DFT results

r²SCAN run on YZr2Co2NiSb3 [Imm2] finished: volume per atom = 19.4 Å^3/atom
optB86b-vdW run on half-Heusler RhHfSb finished: volume per atom = 20.4 Å^3/atom
r2SCAN0 run on K2PbF6 [P-3m1] finished: E_f = -2.65 eV per atom
Boltzmann equation in PET-OMat, on a structure that the potential relaxed and DFT didn't run on holmium cobaltite [P21/m], temperature: 300 finished: relative weight of the Wigner coherence term in κ_lat at room temperature (BTE with an ML interatomic potential) = 2.99 %, Γ_4ph/Γ_total of heat-carrying modes (300 K, BTE, ML potential) = 3.9 %, phonon mean free path at 50% cumulative lattice thermal conductivity at room temperature (BTE, machine-learning potential) = 24.5 nm, phonon thermal conductivity along a at room temperature from the BTE with MLIP force constants = 21.09 W/m·K, BTE-calculated LTC along the b axis at room temperature using a machine-learning force field (MLFF) = 22.32 W/m·K, c-axis phonon thermal conductivity κ_ph at room temperature (Boltzmann transport equation, MLFF) = 6.16 W/m·K
r2SCAN+rVV10 with the gap of HSE06, with independent particles run on Ba3Se4 [C2/m] finished: k_film(193 nm) = 1.52, n (film, λ = 193 nm) = 2.73
r²SCAN run on Pd6K7Se12I [R3m] finished: ρ_calc = 4.50 g cm⁻³, energy above the convex hull of competing phases = 54 meV/atom, E_coh per atom = 3.22 eV per atom
r2SCAN+rVV10 run on InSb3S6 [P21/m] finished: volume per atom = 24.9 Å^3/atom
r²SCAN run on 6H-GaN [P63mc], temperature: 300 finished: κ_ph ∥ c (300 K, BTE, r2SCAN) = 128.84 W/m·K, relative increase in r²SCAN κ_lat at room temperature on removing phonon-isotope scattering = 36.7 %; vs observed: GaN (wurtzite, P63mc): thermal conductivity = 225 W/(m K) (along c, low defect density, natural isotopes)
r²SCAN run on Ta4C3S2 [R3m] finished: elastic shear modulus = 63 GPa, elastic modulus = 153 GPa
PBEsol run on W3NbC3 [Pm-3m] finished: compression modulus = 356 GPa
Boltzmann transport at a constant relaxation time (r2SCAN's bands fitted to HSE06's, with spin-orbit coupling) run on antiperovskite SnBa3O finished: peak thermoelectric power factor (PF) for electrons at room temperature with a constant relaxation time of 10 fs = 7.0 μW/(cm K²), maximum n-type power factor along the best axis at room temperature (τ = 10 fs) = 7.0 μW/(cm K²), maximum p-type power factor at room temperature (τ = 10 fs) = 5.8 μW/(cm K²), (S²σ)_max for hole doping along the highest-PF axis (CRTA, τ = 10 fs, T = 300 K) = 5.8 μW/(cm K²), intrinsic (undoped) thermoelectric power at room temperature = -1 μV/K, conductivity effective mass at an electron concentration of 10²⁰ cm⁻³ and 300 K = 0.28 m_0
r²SCAN run on Zr2CaO5 [P21/c] finished: theoretical E_P at the smallest direct gap = 0.02 eV
r²SCAN run on ordered Hf0.5Ti0.5Nb2O4N2 [Pc], (311) surface plane finished: surface formation energy = 1.39 J/m2
Boltzmann equation in PET-MAD, on a structure that the potential relaxed and DFT didn't run on ZnBeSe2 [I-42d], temperature: 300 finished: relative weight of the Wigner coherence term in κ_lat at room temperature (BTE with an ML interatomic potential) = 0.88 %, Γ_4ph/Γ_total of heat-carrying modes (300 K, BTE, ML potential) = 7.7 %, phonon mean free path at 50% cumulative lattice thermal conductivity at room temperature (BTE, machine-learning potential) = 163.6 nm, phonon thermal conductivity along a at room temperature from the BTE with MLIP force constants = 18.70 W/m·K, BTE-calculated LTC along the b axis at room temperature using a machine-learning force field (MLFF) = 18.70 W/m·K, c-axis phonon thermal conductivity κ_ph at room temperature (Boltzmann transport equation, MLFF) = 17.78 W/m·K
r2SCAN+D4 run on 2H-molybdenum ditelluride [P63/mmc] finished: net magnetic moment μ = 0.00 Bohr magnetons per atom
r2SCAN+rVV10 run on NaLaCd2Te2S2 [R-3m] finished: E_f = -1.28 eV per atom
r²SCAN run on Al6Ga6Tb4Li [Im-3m] (remark: 4f moments left out) finished: net magnetic moment μ = 0.00 Bohr magnetons per atom
r2SCAN+U run on Ni7O8 [Cmmm] finished: theoretical energy band gap = 0.79 eV
r²SCAN run on RbMgBO3 [P213] finished: elastic shear modulus = 27 GPa, elastic modulus = 71 GPa
r²SCAN run on Ga2ReGe [P42/mnm] finished: ρ_calc = 9.02 g cm⁻³, energy above the convex hull of competing phases = 24 meV/atom, E_coh per atom = 4.36 eV per atom
r²SCAN run on Re6Cu3LiTe3S8 [R-3c] finished: net magnetic moment μ = 0.00 Bohr magnetons per atom
HSE06 run on PaBi3Ca2Sr2O12 [P1] finished: volume per atom = 15.2 Å^3/atom
HSE06 run on yttrium oxide [R-3c] finished: volume per atom = 14.5 Å^3/atom; vs observed: Y2O3 (Ia-3): volume = 14.91 Å³/atom (diffraction)
HSE06 run on CrMg4S5 [Cc], temperature: 300 finished: τ_4ph⁻¹/τ_tot⁻¹ for heat-carrying phonons at room temperature (HSE06, Boltzmann equation) = 11.2 %, thermal-conductivity-weighted median phonon mean free path at room temperature from HSE06 BTE calculations = 57.6 nm
HSE06 run on Al2BeGeN4 [I-42m] finished: theoretical energy band gap = 4.52 eV
PBEsol run on Mo5Nb6Hf [P3m1] finished: Allen–Dynes logarithmic average frequency = 18.2 meV, defect-free London length λ_L = 38 nm, ξ_0 (clean limit) = 378 nm, superconducting gap variation over the Fermi surface = 31 %, twice the first moment of the Eliashberg function α²F(ω) = 217 meV²
HSE06 run on MnZnSe2 [I-42d], temperature: 300 (remark: without scattering by spins) finished: lattice contribution to the thermal conductivity at room temperature, maximum over all directions (Boltzmann transport, HSE06) = 11.64 W/m·K, isotropic average of κ_l at room temperature in the absence of isotopic disorder (HSE06 Boltzmann transport calculation) = 11.86 W/m·K, HSE06 lattice thermal conductivity in the a direction at room temperature from the phonon BTE = 11.57 W/m·K, lattice contribution to the thermal conductivity along b at room temperature (Boltzmann transport, HSE06 hybrid functional) = 11.57 W/m·K, lattice thermal conductivity along the c axis at room temperature (BTE, HSE06) = 11.64 W/m·K
r²SCAN run on Fe5AlS8 [F-43m], (100) surface finished: surface formation energy = 0.41 J/m2
r²SCAN run on Al3CuNi [P3m1] finished: compression modulus = 132 GPa
r²SCAN run on BeB6C [C2/m] finished: ρ_calc = 2.53 g cm⁻³, energy above the convex hull of competing phases = -39 meV/atom, E_coh per atom = 6.26 eV per atom
r2SCAN, harmonic run on Nd3NiGa10 [Pmmm] finished: single-axis r.m.s. atomic displacement √⟨u²⟩ of Ni at T = 298 K (r2SCAN meta-GGA) = 0.082 angstrom
Slack's formula on r2SCAN's elastic constants run on Ga2La2PbBaO8 [P21] finished: lattice thermal conductivity at room temperature from the Slack model = 2.4 W/m·K